Ga2SeS (P2/m), sheet, 1 layer | HSE06+D3(BJ) | electron affinity (EA): 3.45 eV
potassium bromide (#160) | PET-OMAD-S+D3(BJ) (machine-learned potential) | shear modulus (VRH average): 7.58 GPa | E_Hill: 20.02 GPa | Poisson's ratio (Voigt–Reuss–Hill average): 0.320 | longitudinal wave speed cL in a polycrystal: 3.092 km s⁻¹ | polycrystalline transverse sound velocity: 1.592 km s⁻¹ | θD from elastic constants: 165.4 K [experiment: KBr (Fm-3m): shear modulus 8 GPa (polycrystal, 97% dense), Young's modulus 27 GPa, Poisson's ratio 0.283 (298.15 K), longitudinal speed of sound 3.08 km/s (at 298 K), Debye temperature 180 K (calorimetric); KBr (NaCl structure, Fm-3m): transverse speed of sound 1.685 km/s (polycrystal, derived from elastic constants and density, VRH average)]
MgAl2O4 spinel (Fd-3m), Ti substituting for Al, 1 in 16 | LC-ωPBE (remark: doubtful) | computed largest energy gap near the Fermi level: 9.052 eV
BaRu₂BP (#107) | r2SCAN | volume: 18.8 Å³/atom
SrCaCr2O8 (I-4m2), neutral O vacancy (site 1 of 2), 36-atom cell | HSE06 | computed largest energy gap near the Fermi level: 2.141 eV | computed electronic gap between occupied and empty levels: 2.141 eV | net magnetic moment of the simulation cell (spin only): 2 μB | maximum local spin moment: 0.811 μB
ordered Mg₀.₁₂₅Cd₀.₁₂₅Zn₀.₇₅O (#6) | HSE06 | computed largest energy gap near the Fermi level: 2.436 eV | computed electronic gap between occupied and empty levels: 2.436 eV
In₃GaAl₂N₆ (#5), substitutional Mg impurity at the Al site, 1 in 8 | r2SCAN | lattice parameter a: 10.45 angstrom | lattice parameter b: 4.707 angstrom | c-axis lattice parameter: 6.694 angstrom | avg. dopant–NN distance (4 neighbors): 2.073 angstrom | relative variation of the volume per atom: 0.988 %
ordered PbS₀.₂₅Se₀.₅Te₀.₂₅ (#10), neutral Te-on-Pb antisite (next to 1 S, 3 Se and 2 Te), 32-atom cell, from the pure elements | PBEsol | energy of formation: 1.62 eV
ordered In₀.₈Ga₀.₂As (#82) | HSE06 | computed energy gap: 0.51 eV [experiment: In0.8Ga0.2As (alloy, zinc blende, F-43m): band gap 0.52 eV (film, 300 K, photoluminescence)]
Hf3Zr4N7 (R3), neutral Zr vacancy (site 1 of 2), 28-atom cell, from the pure elements | HSE06 (remark: doubtful: it includes the strain energy of another functional's geometry) | energy of formation: 2.07 eV
chalcopyrite CuBS₂, substitutional O impurity at the S site, 1 in 16 | SevenNet-l3i5 (machine-learned potential) | substitutional energy: -1.66 eV
BeCd₂O₃ (#36) | SG4 | computed lowest direct band-gap energy E_dir: 0.962 eV
hexagonal tungsten carbide (#187), substitutional Cd impurity at the W site, 1 in 18 | vdW-DF-cx (remark: doubtful: it includes the strain energy of another functional's geometry) | substitutional energy: 6.13 eV
MgHg4SeTe4 (Imm2), (010) surface, 9.1 Å film | PBEsol (remark: doubtful: the cells may differ in a second way, such as a distortion that only some of them made, so their differences needn't come from the stated change) | IP: 5.06 eV
Pt₃Pd₂, film with its surfaces parallel to the (110) planes, about 8 Å thick ({100} on the underlying cubic axes) | HSE06 | DOS near EF (about ±0.2 eV): 0.950 states/eV per atom
ordered Cd₀.₈Hg₀.₂Se₀.₂Te₀.₈ (100) surface (#44), 6.8 Å film | r²SCAN+SOC (remark: doubtful: it includes the strain energy of another functional's geometry) | surface energy: 0.27 J/m^2
ordered GeS₀.₅Te₀.₅ (010) surface (#11), 6.0 Å film | HISS (remark: doubtful: it includes the strain energy of another functional's geometry) | surface energy: 0.29 J/m^2
Ta₂CrSe₄Te₂ (#156), substitutional Cl impurity at the Se site (site 4 of 4), 6.25% Cl | rVV10 (remark: doubtful) | DOS near EF (about ±0.4 eV): 0.543 states/eV per atom | DOS spin polarization near EF: -1.01 % | maximum local spin moment: 1.903 μB
BaH2O7Cl2 (C2/c), Br substituting for Cl, 1 in 4 | HSE06 | substitutional energy: 0.46 eV
Y₅RuAg₄, film with its surfaces parallel to the (101) planes, about 10 Å thick (on the ordered crystal's own axes), with Zn for the outermost Ag | PBEsol | DOS near EF (about ±0.2 eV): 0.886 states/eV per atom
stannite Cu₂HgSiTe₄ (100) surface, 6.1 Å film | SevenNet-0 (machine-learned potential) | surface energy: 0.30 J/m^2
Mn₂Co₂Ni₂Au₂N (#69) | SevenNet-l3i5 (machine-learned potential) | formation energy per atom: 0.01 eV atom⁻¹
wurtzite zinc telluride, substitutional Fe impurity at the Zn site, 25% Fe | SCAN+rVV10 (remark: doubtful: the moment doesn't fit the electron count, so bands are partly filled on this k-mesh) | net magnetic moment of the simulation cell (spin only): 3.889 μB | maximum local spin moment: 3.372 μB
YbMgSi (#62), substitutional Cd impurity at the Mg site, 1 in 8 | PBEsol | DOS near EF (about ±0.4 eV): 4.753 states/eV per atom